- Zn3Sc3O in Fd-3m: r²SCAN mean Bader charge on scandium atoms 1.47 e, mean Bader charge on zinc atoms -0.87 e, mean Bader charge on oxygen atoms -1.55 e
- Zn2Sr3O4Cl2 in I4/mmm: r²SCAN average electron effective mass 0.53 m_0
- AlZnPt2Co2Ti2 in P-4m2: r²SCAN real dielectric function ε1(633 nm) 17, imaginary part of the dielectric function at 633 nm 22
- Al3Co5 in Cmmm: r²SCAN real dielectric function ε1(633 nm) -6.6, imaginary part of the dielectric function at 633 nm 14
- Al9Ir2Ca in I4_1/amd: r²SCAN ε2^inter(3 eV) 18, ε2^inter(5 eV) 11
- Ru2Am5O12 in C2/m: r²SCAN modulus of the Am atomic spin moment with SO coupling 5.06 μB, modulus of the Ru atomic spin moment with SO coupling 1.00 μB, modulus of the O atomic spin moment with SO coupling 0.12 μB, total spin moment (SOC included) 24.20 μB per formula unit
- BaPd2Ge in R-3m: r²SCAN Fermi-level DOS projected onto Ba 5d orbitals (per eV per Ba atom) 0.48, Fermi-level DOS projected onto Pd 4d orbitals (per eV per Pd atom) 0.32, Fermi-level DOS projected onto Ge 4s orbitals (per eV per Ge atom) 0.041, Fermi-level DOS projected onto Ge 4p orbitals (per eV per Ge atom) 0.79
- Ga2RaI8 in C2/m: r2SCAN+rVV10 atomic volume 44.0 Å^3/atom
- Ag2RhCa3 in Cmmm: r²SCAN real dielectric function ε1(633 nm) -11, imaginary part of the dielectric function at 633 nm 9.3
- Al3Zr4C6 in P6_3/mmc: r²SCAN single-crystal elastic constant C11 438 GPa, single-crystal elastic constant C12 115 GPa, single-crystal elastic constant C13 96.8 GPa, single-crystal elastic constant C33 391 GPa, single-crystal elastic constant C44 179 GPa
- RuCo3Sc2 in R-3m: r²SCAN formation energy from the elements -0.32 eV per atom
- SrAu4Zn6 in P-6m2: r²SCAN Drude plasma energy ħΩ_p 5.57 eV, RMS Fermi velocity 7.44 ×10⁵ m/s, electrical resistivity times electron MFP 12.7 ×10⁻¹⁶ Ω m², minimum plasma frequency 4.79 eV, largest principal plasma frequency 6.88 eV, ρ0λ along the best axis 9.53 ×10⁻¹⁶ Ω m²
- NbFr2Br4Cl2 in I4/mmm: r2SCAN+rVV10 mean Bader atomic volume of francium 40.6 Å³, mean Bader atomic volume of niobium 12.9 Å³, mean Bader atomic volume of bromine 37.0 Å³, mean Bader atomic volume of chlorine 31.9 Å³
- Mn6CrGe6 in P6/mmm: r²SCAN shortest Mn–Ge bond length 2.51 Å, shortest Cr–Ge bond length 2.67 Å
- AuTl5Cl8 in I-4: r2SCAN+rVV10 shortest Au–Cl bond length 2.31 Å, shortest Tl–Cl bond length 2.93 Å
- BaGa2O7B2 in R32: r²SCAN atomic volume 15.7 Å^3/atom; vs measured: BaGa2O7B2 (Cmcm): volume = 12.36 Å³/atom (diffraction)
- MoHoSr2O6 in P2_1/c: r2SCAN+U Vzz at the Sr nucleus -4.92 ×10²¹ V/m², electric field gradient asymmetry η at the strontium nucleus 0.46, unsigned quadrupole coupling constant (QCC) of Sr 36.3 MHz, highest Sr NQR frequency 5.94 MHz, Vzz at the Mo nucleus 9.85 ×10²¹ V/m², electric field gradient asymmetry η at the molybdenum nucleus 0.27
- Al3Sc5Y in P6_3/mcm: r²SCAN formation energy from the elements -0.35 eV per atom
- NiRuIr4 in Pmmm: r²SCAN calculated energy gap including spin-orbit interaction 0.00 eV
- CdSr2RbF8 in Pmmm: r²SCAN n-type DOS effective mass 17 m_0, electron effective density of states (Nc) at room temperature 1.7e+21 cm^-3, energy difference from the first conduction band to the next with the same spin 4.92 eV, mh* 3.2 m_0, valence-band density-of-states effective mass 6.2 m_0, effective density of states in the valence band at room temperature 3.9e+20 cm^-3
- Nb4SrO6 in P4/mmm: r²SCAN modulus of rigidity 119 GPa, elastic modulus 300 GPa, Poisson's coefficient ν 0.26, density 6.52 g/cm^3, bulk modulus B 206 GPa, universal anisotropy index (5G_V/GR + KV/KR − 6) 0.46
- Rb2TeF7 in C2/c: r2SCAN shifted to the HSE06 gap calculated excess of the optical onset over the energy gap 0.12 eV, direct absorption edge (α = 10 μm⁻¹) 1.70 eV, absorption coefficient at 589 nm from direct transitions 0.00 per μm, η_max of an ideal 0.5 μm thick solar cell (direct transitions only) 4.2 %
- Rb4LiCe3S8 in R-3m: r2SCAN+rVV10 shortest Ce–S bond length 2.76 Å, shortest Li–S bond length 2.85 Å, shortest Rb–S bond length 3.28 Å
- Ga2BaSe4 in Cccm: r2SCAN with spin–orbit coupling SOC-induced valence-band spin splitting 0.00 meV, valence-band linear Rashba/Dresselhaus spin-splitting coefficient 0.00 eV Å, conduction-band spin splitting 0.00 meV, coefficient α of the linear-in-k spin splitting in the conduction band 0.00 eV Å
- Pt2CuK2O6 in C2/m: r²SCAN shortest Cu–O bond length 1.98 Å, shortest Pt–O bond length 2.03 Å, shortest K–O bond length 2.65 Å
- TaAl in Cmcm: r²SCAN DOS(EF) 0.47 per eV per atom
- VSnSe4 in C2/m: r2SCAN+rVV10 mean Bader atomic volume of tin 16.6 Å³, mean Bader atomic volume of vanadium 10.3 Å³, mean Bader atomic volume of selenium 28.1 Å³
- Mg3Au2Zn4 in C2/m: r²SCAN mean Bader charge on magnesium atoms 1.56 e, mean Bader charge on gold atoms -1.83 e, mean Bader charge on zinc atoms -0.25 e
- HfCoPd2 in P4/mmm: r²SCAN calculated bandgap 0.00 eV
- copper(II) phosphate in P2_1/c: r2SCAN shifted to the HSE06 gap n (λ = 589 nm, E at 28° to c) 1.89, refractive index for 589 nm light polarised parallel to the b-axis 1.92, refractive index at 589 nm in a direction 49° from the a axis 1.95
- LiCO2Br in Pmmn: r2SCAN+rVV10 mean Bader charge on lithium atoms 0.92 e, mean Bader charge on carbon atoms 2.40 e, mean Bader charge on oxygen atoms -1.23 e, mean Bader charge on bromine atoms -0.86 e
- Sn3Ga2Y3 in Cmcm: r²SCAN average imaginary part of the interband relative permittivity (800–2500 nm) 35